Computed values

CsTe2O6 (R-3m, no. 166) was studied in rSCAN (remark: doubtful: it includes the strain energy of another functional's geometry), where its formation energy equals -1.36 eV per atom.
Zr3SnO8 (Pm-3m, no. 221) was studied in AM05, where its volume equals 10.9 Å³/atom.
Within DFT (r2SCAN), SrCuSb (P63/mmc, no. 194) (+3% biaxial strain parallel to (0001)) is found to have a lattice constant a of 4.649 angstrom, a lattice constant c of 8.718 angstrom, a calculated density of 5.554 g cm⁻³, a mean nearest-neighbor separation of 2.942 angstrom, a minimum first-shell distance around Sb of 2.684 angstrom and a d_max from Sb to its first coordination shell of 2.684 angstrom. Experimentally, unstrained SrCuSb (P63/mmc) has a = 4.527, c = 8.752 Å (powder, X-ray diffraction).
ScAl (Fd-3m, no. 227) was studied in DFT (PBEsol), where its calculated density equals 3.150 g cm⁻³, its mean nearest-neighbor separation equals 2.910 angstrom, its lattice constant a equals 6.720 angstrom and its mean bond length between the Sc site and its 8 nearest neighbours equals 2.910 angstrom.
Within MACE-MPA-0 (machine-learned potential), HfVC (Pnma, no. 62) is found to have a formation energy of -0.47 eV per atom.
CoFe (Imma, no. 74) was studied in MACE-MPA-0 (machine-learned potential), where its formation energy equals 0.05 eV per atom.
HfO2 (P42/nmc, no. 137) (-1% biaxial strain parallel to (001)) was studied in HSE06@PBE, where its calculated energy band gap equals 6.45 eV. Measurements on unstrained HfO2 (phase not stated) find a band gap of 5.6 eV.
BaTi2HfO6 (R32, no. 155) (at p = 9 GPa) was studied in DFT (PBEsol), where its net magnetization equals 0.10 μB/atom.
Within PBE0@PBE, Tl2TeCl6 (Fm-3m, no. 225) (+2% uniaxial deformation along [001]) is found to have a calculated smallest valence-to-conduction band gap at the same k-point of 4.015 eV.
Zr7As4O8 (P-1, no. 2) was studied in SevenNet-l3i5 (machine-learned potential) (remark: doubtful: it relaxed to a cell whose proportions differ from the given one's by over 8%), where its softest optical mode frequency at q = 0 (negative if unstable) equals 42.31 cm⁻¹.
Within DFT (LDA), IrCoNiSi6 (I4mm) (at 12 GPa) is found to have a volume of 12.5 Å³/atom.
Within GFN1-xTB (tight binding), zinc-blende SiGe is found to have a polycrystalline shear modulus in the Voigt-Reuss-Hill approximation of 39.26 GPa, an aggregate Young's modulus Y (VRH) of 100.5 GPa, an energy difference ΔE with respect to the Pm phase of -0.16 meV per atom, a Hill-averaged Poisson ratio of 0.281 and a Vickers hardness HV from an empirical formula of 5.928 GPa.
ZrSSe (C2/m) was studied in r2SCAN+D3(BJ) (remark: doubtful), where its electron effective mass equals 0.56 m0.
HfTi2IrSi4 (Pm, no. 6) (+2.4% biaxial strain parallel to (001)) was studied in DFT (PBEsol), where its DOS within ~0.2 eV of EF equals 0.505 states/eV per atom.
SnAl2 (Pnnm, no. 58) was studied in DFT (PBE), where its calculated density equals 3.996 g cm⁻³, its mean nearest-neighbor separation equals 2.709 angstrom, its lattice constant a equals 6.333 angstrom, its unit-cell parameter b equals 7.580 angstrom, its lattice constant c equals 2.989 angstrom and its mean bond length between the Al site and its 6 nearest neighbours equals 2.910 angstrom.
Within SevenNet-l3i5 (machine-learned potential), Ni2SeS (P-6m2) (+3% uniaxial strain along [1-100], other dimensions held) is found to have an E_strain of 5.541 meV per atom and a uniaxial stress (+ tensile, − compressive) of 3.853 GPa.
LaAgSb2 (P4/nmm, no. 129) (under biaxial strain of +2.4% in the (100) plane, other dimensions fixed) was studied in DFT (r2SCAN) (remark: doubtful), where its DOS within ~0.2 eV of EF equals 0.208 states/eV per atom.
As2Sb2SeTe5 (Cm, no. 8) was studied in HSE06@PBE, where its calculated energy band gap equals 0.30 eV.
ScTaO4 (Cmmm, no. 65) (-1% biaxial strain parallel to (100)) was studied in DFT (PBEsol), where its softest optical mode frequency at q = 0 (negative if unstable) equals 83.71 cm⁻¹ and its orientationally averaged electronic relative permittivity εr,∞ equals 5.367.
Within DFT (PBEsol), WReS2Te2 (P-6m2, no. 187) is found to have a calculated energy band gap of 0.00 eV.
A sheet of Ga2Te3 was studied in DFT (PBEsol), where its DOS within ~0.2 eV of EF equals 0.454 states/eV per atom and its average in-plane Young's modulus Y2D equals 46.22 N/m.
Within PBE+D3(BJ), MoSSe (P63mc, no. 186) is found to have a polycrystalline shear modulus in the Voigt-Reuss-Hill approximation of 44.30 GPa, an aggregate Young's modulus Y (VRH) of 106.6 GPa, a c11 of 208.3 GPa, a c12 of 47.31 GPa and a c13 of 12.55 GPa.
Within DFT (PBE), AgCrS2 (R-3m, no. 166) (in the AuCrS2 lattice) is found to have a net magnetization of 0.00 μB/atom.
YScTa2O8 (P2, no. 3) was studied in MACE-MPA-0 (machine-learned potential), where its polycrystalline shear modulus in the Voigt-Reuss-Hill approximation equals 53.10 GPa, its aggregate Young's modulus Y (VRH) equals 141.9 GPa, its Hill-averaged Poisson ratio equals 0.337, its longitudinal sound velocity vl (polycrystalline) equals 5.608 km/s, its aggregate shear-wave velocity VS equals 2.784 km/s and its elastic Debye temperature θD equals 399.8 K.
Pb2NiWO6 (Fm-3m, no. 225) was studied in PBE+U, where its largest on-site spin moment equals 1.810 μ_B.
Within DFT (PBE), rock-salt MgS (Fm-3m, no. 225) (+1.8% [001]/[110] shear strain) is found to have a static εr of 16.4. Experiment gives unstrained MgS (rock salt, Fm-3m) a static permittivity of 11.
Within HSE06@PBE, antifluorite K2Se (Fm-3m) (+3% biaxial strain in the (001) plane, other dimensions held) is found to have a calculated energy band gap of 2.86 eV.
Within LDA+U, SrMn2O3 (Cmmm) is found to have a calculated energy band gap of 0.00 eV.
Ga4AsSb3 (Amm2, no. 38) was studied in DFT (PBE) (remark: without LO-TO splitting), where its highest-frequency Γ mode without LO–TO splitting equals 220 cm⁻¹.
zinc-blende SnS was studied in hybrid DFT (HSE06), where its calculated energy band gap equals 0.41 eV. Measurements on SnS (orthorhombic, Pnma) find a band gap of 1.1 eV (approximate).
Fe2Ni5 (C2/m, no. 12) (+4.5% biaxial strain parallel to (001)) was studied in DFT (PBEsol), where its net magnetization equals 1.20 μB/atom.
Al3NO3 (R-3m, no. 166) (+1% uniaxial deformation along [0001]) was studied in PET-OMat-S+D3(BJ) (machine-learned potential), where its volume equals 9.2 Å³/atom.